First-principles data

When CeSn₂S₄ (Cmcm, #63) is calculated with DFT-r2SCAN, the V/N is 24.4 Å³ per atom. We ran DFT-r2SCAN on CoRhZnGe (F-43m, #216) and found that its V/N is 12.7 Å³ per atom. When K₄LaTb₃Se₈ (R-3m, #166) is calculated with r2SCAN+rVV10, the V/N is 29.4 Å³ per atom. We ran DFT-r2SCAN on CaHfAsP (R3m, #160) and found that its V/N is 21.8 Å³ per atom. We ran r2SCAN+U on K₃Mn(CO₃)(PO₄) (P2₁/m, #11) and found that its V/N is 14.4 Å³ per atom. When KAg3Cl6 (Cmmm) is calculated with r2SCAN+rVV10, the V/N is 25.1 Å³ per atom. We ran DFT-r2SCAN on Rh₄GeSi₃ (Pm, #6) and found that its V/N is 14.0 Å³ per atom. When PtAgAu14 (Amm2) is calculated with DFT-r2SCAN, the V/N is 17.4 Å³ per atom. We ran r2SCAN+rVV10 on C₁₁H₁₈INO₆ (P2₁, #4) and found that its V/N is 9.4 Å³ per atom. We ran DFT-r2SCAN on FrBePO₄ (Pnma, #62) and found that its V/N is 14.6 Å³ per atom. When SrLaRh₂O₆ (Pmn2₁, #31) is calculated with DFT-r2SCAN, the V/N is 12.3 Å³ per atom. We ran DFT-r2SCAN on HfCoSi3 (Cmmm) and found that its V/N is 14.6 Å³ per atom. When Sc₅In₃ (P6₃/mcm, #193) is calculated with DFT-r2SCAN, the V/N is 23.9 Å³ per atom. When Sc2CuAu (P4/mmm) is calculated with DFT-r2SCAN, the V/N is 18.3 Å³ per atom. We ran DFT-r2SCAN on Lu₃Be₂Si₄ (C2/m, #12) and found that its V/N is 16.5 Å³ per atom. We ran r2SCAN+U on LiZnNiF₆ (P4₂nm, #102) and found that its V/N is 10.4 Å³ per atom. We ran DFT-r2SCAN on Ni₃Ga₂Te₂ (R-3m, #166) and found that its V/N is 20.3 Å³ per atom. When PdPt₅Bi (P4/mmm, #123) is calculated with DFT-r2SCAN, the V/N is 17.6 Å³ per atom. We ran DFT-r2SCAN on La₂Zn₅Ga₃ (Ibam, #72) and found that its V/N is 19.4 Å³ per atom. When Rb3Sb2OCl10 (I4/mmm) is calculated with r2SCAN+rVV10, the V/N is 28.6 Å³ per atom. We ran DFT-r2SCAN on Ca₂Pt₄AgSi₃ (P-4m2, #115) and found that its V/N is 18.1 Å³ per atom. When CsScGe2Br8 (P-3) is calculated with r2SCAN+rVV10, the V/N is 32.2 Å³ per atom. When Y4ZrAg5 (P4/mmm) is calculated with DFT-r2SCAN, the V/N is 23.1 Å³ per atom. When Hf3Ti2In3 (P63/mcm) is calculated with DFT-r2SCAN, the V/N is 20.8 Å³ per atom. When AmI₃O₉ (P2₁/c, #14) is calculated with DFT-r2SCAN, the V/N is 15.4 Å³ per atom. In the lab, AmI3O9 (P21/c) shows a volume of 15.85 Å³/atom (293 K, diffraction). We ran r2SCAN+U on CoMnFe(PO4)3 (Pm) and found that its V/N is 11.4 Å³ per atom. When AgGaAl₁₄ (Amm2, #38) is calculated with DFT-r2SCAN, the V/N is 16.1 Å³ per atom. We ran r2SCAN+U on Mn₃O₄F₂ (P-1, #2) and found that its V/N is 10.3 Å³ per atom. We ran r2SCAN+rVV10 on Ca5Sn2As6 (Pbam) and found that its V/N is 25.5 Å³ per atom. We ran DFT-r2SCAN on LiCm5S8 (I-4) and found that its V/N is 21.6 Å³ per atom. We ran r2SCAN+U+rVV10 on RbCdFe2Br8 (C2/m) and found that its V/N is 32.7 Å³ per atom. We ran r2SCAN+U on MnFeF₄ (Pnc2, #30) and found that its V/N is 12.6 Å³ per atom.